DFT results

In the lab, Co2FeIn (Fm-3m) shows a volume of 11.67 Å³/atom (diffraction). According to HSE, Heusler Co$_2$FeIn (Fm$\bar{3}$m, No. 225) has a volume per atom of 14.3 Å^3/atom.
At the HSE level, Cs$_2$ScSe$_4$Y (P$\bar{3}$m1, No. 164) ((11$\bar{2}$0) biaxial strain, ε = +1.2%) shows a volume per atom of 31.3 Å^3/atom.
At the GGA-PBEsol level, Fe$_3$MnPdPt (Pmm2, No. 25) (remark: doubtful) shows a computed energy band gap of 0.00 eV.
When unstrained Mg2V2O7 (P21/c) is measured, the volume is 11.74 Å³/atom (diffraction). According to N12, alpha-Mg2V2O7 (P21/c) (-1% uniaxial strain along [010]) has a volume per atom of 11.5 Å^3/atom.
At the PET-OMat-S (machine-learned potential) level, Co$_2$CuNbTi (Ama2, No. 40) shows a formation energy from the elements of -0.14 eV per atom.
According to GGA-PBEsol, Co$_2$Ni$_8$PdPt (C2/m, No. 12) has a formation energy from the elements of 0.00 eV per atom.
At the r²SCAN level, Co$_2$NiSi$_3$Ti$_3$ (Cm, No. 8) ((001) biaxial strain, ε$_∥$ = +1.5%, ε$_⊥$ = 0) shows a density of states within about 0.2 eV of the Fermi energy of 0.610 states/eV per atom, an energy relative to the unstrained structure of 6.470 meV atom⁻¹ and a mean biaxial stress (tension positive) of 4.939 GPa.
At the GGA-PBEsol level, CGeSi (I4$_1$md, No. 109) shows a density of states within about 0.2 eV of the Fermi energy of 0.239 states/eV per atom.
At the GGA-PBEsol level, Ge$_2$Pd$_4$Si$_2$W$_2$Zr (Immm, No. 71) shows a density of states within about 0.4 eV of the Fermi energy of 0.581 states/eV per atom.
According to r2SCAN+D3(BJ), HfSn$_2$Te$_6$ (C2/m, No. 12) (-1.5% [001] uniaxial strain, lateral dimensions fixed) (remark: doubtful) has a density of states within about 0.2 eV of the Fermi energy of 0.433 states/eV per atom.
At the HSE level, Ba$_2$O$_{10}$P$_2$U (C2/m, No. 12) (remark: doubtful) shows a hole effective mass (harmonic mean over directions) of 2.813 m_0.
At the EAM (force field) level, Co$_2$Ni$_2$Pt$_3$ (R3m, No. 160) shows a G$_{VRH}$ of 61.67 GPa, a modulus of elasticity (Hill average) of 167.8 GPa, a second-order elastic constant C$_{11}$ of 298.1 GPa, a second-order elastic constant C$_{12}$ of 163.7 GPa, a second-order elastic constant C$_{13}$ of 144.3 GPa and a second-order elastic constant C$_{33}$ of 305.8 GPa.